Simulation summary

crystal & space group & case & method & remark & result & measured \\
\hline
AlZnScO4 & R3m & neutral Al vacancy, pure-element reservoirs, 28-atom supercell & DFT (PBEsol) & - & defect formation energy 11.41 eV & - \\
Hf2SnS6 & C2/m & sheet, 1 layer & r2SCAN+D3(BJ) & - & mean distance to the nearest neighbour 2.521 Å; height between the outermost atoms 3.041 Å; lattice constant a 3.630 Å; lattice constant b 19.00 Å & - \\
orthorhombic tridymite (silica) & C222_1 & (110) slab, film 4.4 angstroms in thickness & MACE-MPA-0+D3(BJ) (machine-learned potential) & - & surface energy 0.69 J/m2 & SiO2 (phase not stated): mean surface energy 0.287 J/m² (surface free energy in vacuo) \\
Mg6SiSn2 & Immm & - & TPSS & - & energy of formation -0.17 eV/atom & - \\
Zr2HfSiO8 & Cmmm & neutral Hf vacancy, 48-atom cell & DFT (PBEsol) & doubtful: the moment doesn't fit the electron count, so bands are partly filled on this k-mesh & net spin moment of the cell 3.74 μB; largest spin moment on one atom 0.370 μB & - \\
ordered Zr0.5Ti0.5Si2 (010) & Pmmn & film 3.6 angstroms in thickness & DFT (PBEsol) & - & density of states within about 0.2 eV of the Fermi level 0.425 states/eV per atom & - \\
Cu2NiPt (110) & Pmm2 & film 8.5 angstroms in thickness & EAM (force field) & - & surface energy 2.11 J/m2 & - \\
CdI2 (cadmium iodide) & R3m & 2D form, 2-layer stack & HSE06+D3(BJ) & - & calculated smallest direct gap 3.498 eV & CdI2 (P63mc): smallest direct gap 3.8 eV (at an unstated temperature, by optical reflectivity, on a single crystal) \\